Calculated properties

tetragonal Ga8Au3Sr2 [I4/mmm, No. 139] / r2SCAN+rVV10 / volume per atom 20.3 Å3/atom
monoclinic AlMgLiSe3 [Cm, No. 8] / HSE / volume per atom 24.2 Å3/atom
rhombohedral ReAsO6 [R-3, No. 148] / r²SCAN / volume per atom 10.7 Å3/atom
Y4PSe3 [I4/mmm] / r²SCAN / volume per atom 23.6 Å3/atom
cubic perovskite MgKH3 / HSE / volume per atom 12.8 Å3/atom; vs observed: volume 13.04 Å³/atom (diffraction)
RbOCN [P4/nmm] / r²SCAN / volume per atom 18.9 Å3/atom
cubic CoRaTlF6 [F-43m, No. 216] / r2SCAN+U / volume per atom 15.8 Å3/atom
cubic Ru3PaC [Pm-3m, No. 221] / r²SCAN / volume per atom 14.3 Å3/atom
tetragonal Ru4TcNb4Y [P4/m, No. 83] / r²SCAN / volume per atom 16.5 Å3/atom
tetragonal PbCl6 [P4/mmm, No. 123] / r2SCAN+rVV10 / volume per atom 29.1 Å3/atom
Cs2PbGeI6 [R-3] / r2SCAN+rVV10 / volume per atom 44.4 Å3/atom
trigonal Nb2SrO6 [P-31m, No. 162] / r²SCAN / volume per atom 14.4 Å3/atom; vs observed: Nb2SrO6 (P21/c): volume 13.18 Å³/atom (diffraction)
cubic Ni4Y3Li4Sb4 [P-43m, No. 215] / r²SCAN / volume per atom 17.7 Å3/atom
tetragonal Mg2BaF6 [P4/mmm, No. 123] / r2SCAN+rVV10 / volume per atom 14.1 Å3/atom
Rh2BiAs [Pmn21] / GGA-PBEsol / volume per atom 17.6 Å3/atom
ScRh3H3 [R3m] / r²SCAN / volume per atom 10.0 Å3/atom
tetragonal AuAgMn3 [I4mm, No. 107] / r²SCAN / volume per atom 16.0 Å3/atom
hexagonal BiKCs2 [P63/mmc, No. 194] / r²SCAN / volume per atom 53.5 Å3/atom
Cs2MnTe2 [Ibam] / r2SCAN+rVV10 / volume per atom 42.8 Å3/atom; vs observed: volume 43.20 Å³/atom (diffraction)
orthorhombic TlAuRa2 [Amm2, No. 38] / r²SCAN / volume per atom 40.3 Å3/atom
monoclinic Re2Mo3Cs4O18 [C2/c, No. 15] / r²SCAN / volume per atom 20.8 Å3/atom
VMo2P [I-42m] / r²SCAN / volume per atom 13.9 Å3/atom
hexagonal WMgP2 [P-6m2, No. 187] / r2SCAN+rVV10 / volume per atom 16.3 Å3/atom
orthorhombic ScHgCsS3 [Cmcm, No. 63] / r2SCAN+rVV10 / volume per atom 26.3 Å3/atom
monoclinic ZrHfSeS5 [Pm, No. 6] / HSE06+D3 / volume per atom 20.0 Å3/atom
monoclinic CdBi2S4 [C2/m, No. 12] / r²SCAN / volume per atom 25.1 Å3/atom
famatinite-type In0.25Ga0.75P / r²SCAN / volume per atom 21.5 Å3/atom
tetragonal Ni2CaP2 [I4/mmm, No. 139] / r2SCAN+rVV10 / volume per atom 14.0 Å3/atom
orthorhombic ZnSiSbAs [I212121, No. 24] / r2SCAN+rVV10 / volume per atom 24.0 Å3/atom
orthorhombic ScAuHCl [Cmc21, No. 36] / r2SCAN+rVV10 / volume per atom 16.5 Å3/atom
orthorhombic HfSBr2 [Immm, No. 71] / r2SCAN+rVV10 / volume per atom 27.8 Å3/atom
tetragonal InMo2Ti3 [P4/mmm, No. 123] / r²SCAN / volume per atom 16.9 Å3/atom